{"compound": "CrFeB8", "space_group": "P2/m", "system": "-2.4% biaxial strain in the (001) plane", "method": "PBEsol", "energy difference ΔE with respect to the unstrained lattice [meV atom⁻¹]": 17.54, "average of the two in-plane principal stresses (tension taken as positive) [GPa]": -16.34}
{"compound": "Sn3In", "space_group": "Pm-3m", "method": "MACE-MPA-0 (machine-learned potential)", "atomic volume [Å³/atom]": 27.5}
{"compound": "Ta2SiGe", "space_group": "Pmm2", "system": "+1.5% uniaxial strain along [010]", "method": "PET-OMAD-S (machine-learned potential)", "lowest Γ-point phonon frequency excluding acoustic modes (imaginary reported as negative) [1/cm]": 117.6}
{"compound": "AlB3N2As2", "space_group": "Pmm2", "system": "external pressure of 4 GPa", "method": "rev-vdW-DF2", "electron effective mass m* [m₀]": 0.42}
{"compound": "ordered Ge0.25Si0.75O2", "space_group": "C2/m", "system": "(100) plane strained biaxially by +1%", "method": "revPBE+D3(BJ)", "electron effective mass m* [m₀]": 0.42}
{"compound": "ordered Mg0.5Zn0.5In2O4", "space_group": "F-43m", "method": "SevenNet-0 (machine-learned potential)", "ΔH_f [eV atom⁻¹]": -1.73}
{"compound": "Ti2C", "space_group": "Fd-3m", "method": "PBEsol", "atomic volume [Å³/atom]": 13.0}
{"compound": "Li4ZrS3O", "space_group": "Cmc21", "system": "-0.8% uniaxial deformation along [100]", "method": "PBE", "unit-cell parameter a [Å]": 9.697, "b [Å]": 8.824, "lattice parameter c [Å]": 7.432, "density [g/cm^3]": 2.414, "mean nearest-neighbour (NN) spacing [Å]": 2.158, "minimum first-shell distance around O [Å]": 1.971}
{"compound": "SnGe2C3", "space_group": "Cc", "system": "Cc order", "method": "revPBE", "remark": "doubtful: it includes the strain energy of another functional's geometry", "ΔH_f [eV atom⁻¹]": 0.54}
{"compound": "InGa4AlP6", "space_group": "R3", "method": "PET-OMat-S+D3(BJ) (machine-learned potential)", "ΔH_f [eV atom⁻¹]": -0.38}
{"compound": "SnSi3", "space_group": "R3m", "method": "HSE06@PBE", "computed bandgap energy [eV]": 0.69}
{"compound": "Pt3PdSi4", "space_group": "Pm", "method": "r2SCAN+rVV10", "D(E) averaged from about 0.2 eV below to about 0.2 eV above E_F [states/eV per atom]": 0.228}
{"compound": "TiNb2CN2", "space_group": "Imm2", "method": "PET-OMAD-S (machine-learned potential)", "atomic volume [Å³/atom]": 10.3}
{"compound": "Sr2FeBiO6", "space_group": "P4/mmm", "method": "r2SCAN", "atomic volume [Å³/atom]": 13.6}
{"compound": "cubic spinel CuCr2O4", "method": "PBE", "net spin moment [μ_B/atom]": 0.71, "measured": "CuCr2O4 (spinel): saturation moment per atom = 0.1 μB (4.2 K, at 7.4 kG)"}
{"compound": "ZnSiN2", "space_group": "R3m", "method": "PBE+D3(BJ)", "electron effective mass m* [m₀]": 0.22}
{"compound": "GaC", "space_group": "P63/mmc", "method": "PET-OMAD-S (machine-learned potential)", "atomic volume [Å³/atom]": 12.4}
{"compound": "ScInGa2O6", "space_group": "R3", "system": "R3 order with 100% unlike pairs", "method": "PBEsol", "ΔE relative to the R3 ordered structure (25% unlike pairs) [meV atom⁻¹]": 2.442}
{"compound": "Heusler Co2MnSi", "method": "MACE-MPA-0 (machine-learned potential)", "longitudinal wave velocity of the polycrystalline aggregate [km/s]": 6.641, "polycrystalline transverse sound velocity [km/s]": 3.721, "θ_D from elastic constants [K]": 554.2, "measured": "Debye temperature = 520 K (calorimetric, low-temperature specific heat)"}
{"compound": "YScFe4", "space_group": "F-43m", "method": "SevenNet-l3i5 (machine-learned potential)", "atomic volume [Å³/atom]": 15.2}
{"compound": "C", "space_group": "Ia-3", "method": "PBE+D3", "computed minimum vertical band gap [eV]": 2.467, "measured": "C (diamond, Fd-3m): smallest direct gap = 7.3 eV (298 K)"}
{"compound": "ZrWTi2C4", "space_group": "R-3m", "system": "+1.5% biaxial strain in the (0001) plane", "method": "PBEsol", "D(E) averaged from about 0.2 eV below to about 0.2 eV above E_F [states/eV per atom]": 0.305, "energy difference ΔE with respect to the unstrained lattice [meV atom⁻¹]": 8.223, "average of the two in-plane principal stresses (tension taken as positive) [GPa]": 8.180}
{"compound": "Y2O3", "space_group": "R-3c", "system": "(11-20) plane strained biaxially by -1.6%", "method": "PBE", "energy difference ΔE with respect to the unstrained lattice [meV atom⁻¹]": 5.462, "average of the two in-plane principal stresses (tension taken as positive) [GPa]": -3.594}
{"compound": "NaAuC2N2", "space_group": "R-3", "system": "at 7.5 GPa", "method": "PBEsol", "remark": "doubtful: the gap is so narrow that the bands may be crossed or inverted", "computed minimum vertical band gap [eV]": 0.037}